Calculated properties

crystal & symmetry & case & theory & remark & result & measured \\
\hline
ZrPo & #194 & ε_[11̄00] = +1.5%, uniaxial & r²SCAN & - & lattice constant a 3.873 Å; lattice constant c 8.180 Å; density 9.477 g/cm³; mean distance to the nearest neighbour 3.020 Å; shortest distance from Zr to its first shell of neighbours 3.020 Å; longest distance from Zr to its first shell of neighbours 3.027 Å & unstrained ZrPo (P63/mmc): a = 4.031, c = 6.907 Å \\
Mg5Pt3 & Cmmm & - & optPBE-vdW & - & density of states within about 0.2 eV of the Fermi level 0.317 states/eV per atom & - \\
Ge₂Bi₂S₂Te₃ & #160 & (0001) biaxial strain, ε = +0.8% & LDA & - & computed band gap 0.42 eV & - \\
Y₂Pt₃Pd₃ & #47 & (001) biaxial strain, ε = +1% & GGA-PBEsol & - & density of states within about 0.2 eV of the Fermi level 0.734 states/eV per atom; energy relative to the unstrained cell 1.874 meV/atom; mean in-plane stress, positive in tension 1.909 GPa & - \\
Mg₂Sc₂Pt₃ & #166 & - & LAK & doubtful: it includes the strain energy of another functional's geometry & formation energy -1.07 eV/atom & - \\
MgAu₂Ga & #225 & lattice parameters set to MgAu₂Al values & GGA-PBEsol & doubtful & mean Fermi velocity 11.41 10⁵ m/s & - \\
TiCu₃ & #221 & lattice parameters set to TiPd₃ values & PBEsol+DMFT & - & largest lasting moment of a d shell in the paramagnet 0.969 μB; largest instantaneous moment of a d shell 1.849 μB; mass enhancement of the quasiparticles 1.590 & - \\
B1 cerium mononitride & - & (111) biaxial strain, ε = +1% & r²SCAN & doubtful & density of states within about 0.2 eV of the Fermi level 1.219 states/eV per atom & - \\
HfZr₃STe₇ & #156 & (0001) biaxial strain, ε = +1.6% & MVS & - & computed band gap 0.00 eV & - \\
PdPt₄Ni₃ & #139 & - & MACE-MPA-0 (machine-learned potential) & - & formation energy -0.07 eV/atom & - \\
Mg₆Pd₈ZnCd & #65 & - & r²SCAN & - & density of states within about 0.4 eV of the Fermi level 0.276 states/eV per atom & - \\
TiReAs₂ & #26 & - & GGA-PBEsol & - & density 10.07 g/cm³; mean distance to the nearest neighbour 2.493 Å; lattice constant a 3.334 Å; lattice constant b 6.387 Å; lattice constant c 5.947 Å; mean distance from the Re site to its 6 nearest neighbours 2.560 Å & - \\
Mg₂SnSiAs₄ & #82 & (100) biaxial strain, ε = +2% & PET-MAD-S 1.6 (machine-learned potential) & - & energy relative to the unstrained cell 4.680 meV/atom; mean in-plane stress, positive in tension 1.426 GPa & - \\
W₃Mo₄ & #139 & - & HSE & - & formation energy 0.00 eV/atom & - \\
PdS₆Br₂ & #2 & ε_[001] = -1%, uniaxial & r2SCAN+rVV10 & - & electron effective mass 1.24 m_e & - \\
MgMnO₂ & #11 & - & r²SCAN & - & magnetic moment 0.00 μB/atom & - \\